DFT-HSE06 gives ordered Co₃Al₂.₅Ga₁.₅ (space group Pm) (ordered, space group Pm, 75% unlike pairs) a N(E) within ~0.4 eV of E_F of 0.457 states/eV per atom. HSE06+D3 predicts that SiBiTe₃ (space group R3̄) has a theoretical bandgap of 1.36 eV. In the lab, it shows a band gap of 0.25 eV (infrared absorption edge). DFT-HSE06 predicts that LaCu₃Al₂ (space group P6/mmm) (using the LaAg₃Al₂ cell parameters) has a N(E) within ~0.2 eV of E_F of 0.547 states/eV per atom. DFT-r2SCAN gives Na₂ScCrO₄ (space group P2/m) an effective mass of electrons of 1.03 mₑ. PET-OMat-S (machine-learned potential) predicts that Ru₂AgCu₅ (space group P3m1) (+1.5% axial strain in the [0001] direction) has an energy difference ΔE with respect to the unstrained lattice of 1.842 meV per atom and an axial stress under uniaxial loading (tensile positive) of 2.969 GPa. CAM-B3LYP gives wurtzite-stannite MgCu₂SiS₄ (-0.75% biaxial strain parallel to (100)) a theoretical lowest direct bandgap of 6.096 eV. Experiment gives unstrained MgCu2SiS4 (Pmn21) a band gap of 3.2 eV (powder, UV/Vis/NIR diffuse reflectance). DFT-r2SCAN gives PbSn₄HgSe₆ (space group P2/m) (+3% biaxial strain parallel to (010)) a N(E) within ~0.4 eV of E_F of 0.187 states/eV per atom, an energy difference ΔE with respect to the unstrained lattice of 9.901 meV per atom and an average in-plane stress (tensile positive) of 1.949 GPa. MACE-MPA-0 (machine-learned potential) gives AgCNSe (space group Pnnm) a bulk modulus B of 23 GPa. DFT-r2SCAN gives Sc₃Rh₂Ag₃ (space group P6̄2m) (using the Sc₃Co₂Ag₃ cell parameters) a ⟨d_NN⟩ of 2.687 Å and a mean distance between the rhodium site and the 9 closest atoms of 2.700 Å. DFT-r2SCAN gives Hf₄Ag₃AuCu₁₆ (space group P4̄3m) an a-axis lattice constant of 6.897 Å, a calculated density of 11.39 g/cm3, a ⟨d_NN⟩ of 2.572 Å, a distance from copper to the closest atom in its first coordination shell of 2.430 Å and a distance from copper to the furthest atom in its first coordination sphere of 2.454 Å. MACE-MPA-0 (machine-learned potential) gives Mg₃Pd₄Ga₂ (space group P3̄m1) (+2.4% equibiaxial strain in (0001), other strain components zero) an energy difference ΔE with respect to the unstrained lattice of 13.07 meV per atom and an average in-plane stress (tensile positive) of 5.125 GPa. HSE06+D3 predicts that AlInSi2Te6 (space group P312) has a theoretical lowest direct bandgap of 1.352 eV, a VRH shear modulus G of 14.21 GPa, a Hill-averaged Young's modulus of 35.29 GPa, a C11 of 89.63 GPa, a C12 of 26.69 GPa and a C13 of 4.37 GPa. DFT-r2SCAN gives InBiS₂ (space group R3̄m) a V/N of 25.8 Å³/atom. SevenNet-0 (machine-learned potential) gives Pt₈Al (space group I4/mmm) (-1% axial strain in the [001] direction) a V/N of 15.5 Å³/atom. DFT-PBEsol predicts that Sc₂CrIr₉ (space group P4/mmm) has an enthalpy of formation of -0.48 eV per atom. HLE16 gives Tl₂SCl₄Br₂ (space group I4/mmm) a theoretical bandgap of 2.13 eV. DFT-PBEsol gives Fe₂CoNi₅ (space group Pmmm) (+2.4% axial strain in the [001] direction) a V/N of 10.7 Å³/atom. DFT-HSE06 gives NbMo₂Mn₆Si₃ (space group C2/m) a theoretical bandgap of 0.00 eV. rVV10 gives C₁₀H₁₀Br₂O₂ (space group Cc) a directional harmonic mean hole mass ⟨1/m_h*⟩⁻¹ of 2.827 mₑ. DFT-r2SCAN predicts that KAg3CdC6N6 (space group P312) (+1.5% biaxial strain in the (0001) plane, other dimensions held) has an effective mass of electrons of 0.60 mₑ. DFT-r2SCAN gives Y₃Rh₂CuIn₃ (space group P6̄2m) an enthalpy of formation of -0.75 eV per atom. TM gives Sr2MgPBi (space group P4/mmm) a N(E) within ~0.2 eV of E_F of 0.098 states/eV per atom. DFT-PBEsol gives Nb₂Ti₄Ta₃ (space group P3̄m1) a calculated density of 9.983 g/cm3, a ⟨d_NN⟩ of 2.763 Å, an a-axis lattice constant of 4.588 Å, a unit cell dimension c of 8.395 Å and a Ta-site bond distance averaged over the first neighbor shell of 2.962 Å. DFT-PBEsol predicts that Co₄Ni₃Ga (space group I4/mmm) (-1% biaxial strain parallel to (001)) has an a-axis lattice constant of 3.420 Å, a unit cell dimension c of 14.48 Å, a calculated density of 9.441 g/cm3, a ⟨d_NN⟩ of 2.419 Å, a distance from cobalt to the closest atom in its first coordination shell of 2.418 Å and a distance from cobalt to the furthest atom in its first coordination sphere of 2.531 Å. DFT-PBEsol gives VFeAs2 (space group Pmc21) (spins parallel) a V/N of 13.9 Å³/atom. DFT-r2SCAN gives Ca₂LaPt₂PdSn₃ (space group Amm2) (remark: without LO-TO splitting) a maximum zone-center phonon frequency (no LO-TO splitting) of 200 cm⁻¹. r²SCAN+D3(BJ) predicts that ordered Zr₀.₂Ti₀.₈Se₂ (space group P3̄m1) (under 4 GPa) has an a-axis lattice constant of 3.525 Å, a unit cell dimension c of 28.71 Å, a calculated density of 5.763 g/cm3, a ⟨d_NN⟩ of 2.550 Å, a distance from zirconium to the closest atom in its first coordination shell of 2.630 Å and a distance from zirconium to the furthest atom in its first coordination sphere of 2.630 Å. SevenNet-0 (machine-learned potential) predicts that Co₈NiIr (space group P3m1) has an enthalpy of formation of 0.04 eV per atom. r²SCAN+D3(BJ) predicts that C₁₂H₁₀CuN₁₂ (space group P1̄) (+1.5% biaxial strain parallel to (001)) has a largest atomic spin magnetic moment of 0.679 μB, an energy difference ΔE with respect to the unstrained lattice of 0.345 meV per atom and an average in-plane stress (tensile positive) of 0.350 GPa. DFT-PBEsol predicts that Ta₃Zr₃VBi₂ (space group P6̄2m) has a theoretical bandgap of 0.00 eV. DFT-HSE06 gives ZrTaSnTe₆ (space group Cm) (remark: doubtful: it includes the strain energy of another functional's geometry) an enthalpy of formation of -0.53 eV per atom. HSE06+D3 gives PoBiBr (space group P3m1) (+3% axial strain in the [112̄0] direction) an optical absorption threshold at 10 per micron of 2.155 eV, a R at 589 nm of 35.93 %, a refractive index at a wavelength of 589 nm of 3.945, an extinction coefficient k at 589 nm of 0.421, a refractive index at a wavelength of 193 nm of 0.621 and an extinction coefficient k at 193 nm of 1.623.